Simulation summary

compound & symmetry & case & method & average volume per atom [Å³/atom] & measured \\
\hline
WCl₂Br₂ & Cm, #8 & at a pressure of 3 GPa & PET-MAD-S 1.6+D3(BJ) (machine-learned potential) & 22.6 & - \\
LaBiO₃ & R3c, #161 & - & LDA & 16.4 & - \\
CSi9 & Cm & - & PET-OMat-S (machine-learned potential) & 18.0 & - \\
Mg₃SiO₅ & R3m, #160 & - & GGA-PBE & 11.2 & - \\
FeTaO₂Se₂ & P2/m, #10 & [001] axis strained uniaxially by -1.5% & PET-OMat-S (machine-learned potential) & 16.7 & - \\
TaZrS₃Te & P3m1, #156 & - & r²SCAN+D3(BJ)-ATM & 22.6 & - \\
Sc3InN4 & C2/m & +0.75% biaxial strain in the (001) plane & GGA-PBE & 12.0 & - \\
Sr₂HfZrO₆ & P4/mcc, #124 & - & GGA-PBE & 14.1 & - \\
K₅AuPAs & P6₃mc, #186 & - & LDA & 30.8 & - \\
BaCaSb₄ & Pm, #6 & - & GGA-PBEsol & 30.6 & - \\
ZrTiSe₄ & P4̄m2, #115 & - & GGA-PBEsol & 22.0 & ZrTiSe4 (P2/m): volume 23.13 Å³/atom (diffraction) \\
ScMn6Ge6 & P6/mmm & +3% uniaxial strain along [1-100] & GGA-PBE & 14.4 & unstrained ScMn6Ge6 (P6/mmm): volume 14.33 Å³/atom (diffraction) \\